r2SCAN predicts that Y8P4Se3S (space group R-3m, no. 166) has a nearest neighbours (Y–P) of 2.77 Å, a nearest neighbours (Y–S) of 2.90 Å and a nearest neighbours (Y–Se) of 2.93 Å.
r2SCAN+rVV10 gives lecontite (NH4NaSO4·2H2O) a hole mass (along a) of 22 m_e, a hole mass (along b) of 24 m_e and a hole mass (along c) of 37 m_e.
r2SCAN predicts that Pr3Si2O7Cl3 (space group P21, no. 4) has an elastic constant (C11) of 152 GPa, an elastic constant (C12) of 62.7 GPa, an elastic constant (C13) of 63.2 GPa, an elastic constant (C22) of 148 GPa, an elastic constant (C23) of 55.4 GPa and an elastic constant (C33) of 158 GPa.
r2SCAN+rVV10 gives Cs3Np3SnS8 (space group R-3m, no. 166) an energy of formation of -1.64 eV per atom.
r2SCAN+rVV10 predicts that Ca3In2As4 (space group C2/c, no. 15) has an electrons per atom (filled shells, In 5s) of 1.0, a band centre from the valence band top (filled shells, In 5s) of -6.72 eV, an electrons per atom (filled shells, In 5p) of 1.9, an electrons per atom (filled shells, As 4s) of 1.6, a band centre from the valence band top (filled shells, As 4s) of -10.55 eV and an electrons per atom (filled shells, As 4p) of 4.4.
r2SCAN predicts that Ti6Bi2N (space group P-3m1, no. 164) has a states at the Fermi level of 0.88 per eV per atom.
r2SCAN+U gives FeF4 (space group P212121, no. 19) a mean Bader basin volume (Fe) of 6.5 Å³ and a mean Bader basin volume (F) of 13.7 Å³.
r2SCAN with spin–orbit coupling predicts that inverse Heusler Fe2RhSi has an orbital moments (spins along a, Rh) of 0.008 μB.
r2SCAN predicts that Ca2NBr (space group R-3m) has a mean Bader basin volume (Ca) of 13.3 Å³, a mean Bader basin volume (N) of 21.7 Å³ and a mean Bader basin volume (Br) of 33.0 Å³.
r2SCAN predicts that Li4GaIrO6 (space group C2, no. 5) has a hole mass (along b) of 1.5 m_e, a hole mass (along a) of 2.6 m_e and a hole mass (normal to the ab plane) of 33 m_e.
HSE06 predicts that Cu2CoF6 (space group Cc, no. 9) has a sizes of the largest moments within atomic spheres (Co) of 2.62 μB and a sizes of the largest moments within atomic spheres (Cu) of 0.80 μB.
r2SCAN predicts that SrCu5Ge2 (space group Immm, no. 71) has an electrons per atom (filled shells, Cu 3d) of 9.8, a band centre from the Fermi level (filled shells, Cu 3d) of -3.10 eV, an electrons per atom (filled shells, Ge 4s) of 1.6, a band centre from the Fermi level (filled shells, Ge 4s) of -8.85 eV, an electrons per atom (filled shells, Ge 4p) of 3.6 and a band centre from the Fermi level (filled shells, Ge 4p) of -3.12 eV.
r2SCAN predicts that CaMnN3 (space group Cmcm, no. 63) has a states at the Fermi level per eV per atom of its element (Ca 3d) of 0.074, a states at the Fermi level per eV per atom of its element (Mn 3d) of 0.64 and a states at the Fermi level per eV per atom of its element (N 2p) of 0.21.
Measurements on Ni3TeO6 (R3) find a volume of 10.37 Å³/atom (292 K, diffraction). r2SCAN+U gives Ni3TeO6 (space group R-3, no. 148) a volume of 10.9 Å³ per atom.
r2SCAN+rVV10 predicts that TiTa4S10 (space group R3m, no. 160) has a mean Bader charge (Ti) of 1.78 e, a mean Bader charge (Ta) of 1.87 e and a mean Bader charge (S) of -0.92 e.
r2SCAN gives Pd7BiAs2 (space group I4/mmm, no. 139) a volume of 17.0 Å³ per atom.
r2SCAN predicts that CaNi2Ge (space group Pmmn, no. 59) has a volume of 17.5 Å³ per atom.
HSE06 predicts that BaPb2S3 (space group Immm) has a calculated least direct gap of 2.24 eV, a calculated band gap with spin-orbit coupling of 1.48 eV and a calculated least direct gap with spin-orbit coupling of 1.48 eV.
r2SCAN predicts that La4Si3 (space group I-43d, no. 220) has a states at the Fermi level per eV per atom of its element (La 5d) of 0.037, a states at the Fermi level per eV per atom of its element (La 4f) of 0.003 and a states at the Fermi level per eV per atom of its element (Si 3p) of 0.011.
r2SCAN gives Ba2Ag7Zn2 (space group C2/m, no. 12) an absorption of a small sphere in water (400 to 700 nm) of 38 μm²/μm³ and an absorption of a small sphere in water (700 to 1350 nm) of 4.0 μm²/μm³.
r2SCAN with spin–orbit coupling predicts that CrMn3Rh12 (space group P4/mmm, no. 123) has a spin magnetisation of 0.13 T.
r2SCAN gives CaLaMg2Ni (space group P4/mmm, no. 123) an interband ε2 (3 eV) of 9.7 and an interband ε2 (5 eV) of 4.9.
r2SCAN gives CaCo2Ga3 (space group P6/mmm, no. 191) a volume of 15.9 Å³ per atom.
r2SCAN predicts that Y3IrSi2 (space group Pnma, no. 62) has a calculated band gap with spin-orbit coupling of 0.00 eV.